DFT results

| Compound | Symmetry | System | Method | Result | observed |
|---|---|---|---|---|---|
| Sn2MoTe5 | P312 | - | r²SCAN+rVV10 | heat of formation -0.24 eV/atom | - |
| CaAl2F8 | C2/m | - | r2SCAN | net magnetic moment μ 0.00 μB per atom | - |
| TaNbMn4Sn2 | P4/mmm | - | r2SCAN | net magnetic moment μ 1.36 μB per atom | - |
| vanadia | C2 | - | r²SCAN+rVV10 | computed E_g 1.41 eV | V2O5 (orthorhombic, Pmmn): band gap = 2.24 eV (semiconducting state, below transition temperature) |
| (101)-oriented LuCoC surface | P2_1/c | spin polarisation off | r2SCAN | surface energy γ 1.58 J m⁻² | - |
| CrV2O6 | P42/mnm | - | r²SCAN+U | net magnetic moment μ 0.44 μB per atom | - |
| Cu3NiAl4Se8 | P-4 | - | r2SCAN | calculated density 4.76 g/cm^3; decomposition energy ΔE_d (compound minus competing phases) 34 meV/atom; cohesive energy per atom 3.90 eV/atom | - |
| antifluorite dilithium selenide | Fm-3m | - | the RPA on the volume (on r²SCAN's orbitals) | equilibrium volume V_0 within the random phase approximation (RPA) 17.65 Å3/atom | volume = 18.05 Å³/atom (diffraction) |
| (01-18)-oriented Hf2TaC2N surface | R-3m | - | r2SCAN | workfunction 3.12 eV | - |
| Ba3RhSe5 | P4/mbm | - | r2SCAN | calculated density 5.60 g/cm^3; decomposition energy ΔE_d (compound minus competing phases) 153 meV/atom; cohesive energy per atom 4.30 eV/atom; N(E_F) 0.19 per eV per atom | - |
| BaMnSc2S5 | Cmcm | - | r2SCAN | calculated density 3.43 g/cm^3; decomposition energy ΔE_d (compound minus competing phases) 71 meV/atom; cohesive energy per atom 5.10 eV/atom | - |
| Mg2Pd2H | Cmce | - | r2SCAN | B_0 100 GPa | - |
| PdIn2Se4 | P-3m1 | - | r²SCAN+rVV10 | net magnetic moment μ 0.00 μB per atom | - |
| Ga2RuO7 | P1 | - | r²SCAN+rVV10 | heat of formation -1.41 eV/atom | - |
| Re3N4 | I-43d | - | r2SCAN | calculated density 11.32 g/cm^3; cohesive energy per atom 5.68 eV/atom; N(E_F) 0.665 per eV per atom | - |
| CuGa3O5 | P-3m1 | - | r2SCAN | volume per atom 10.6 Å3/atom | - |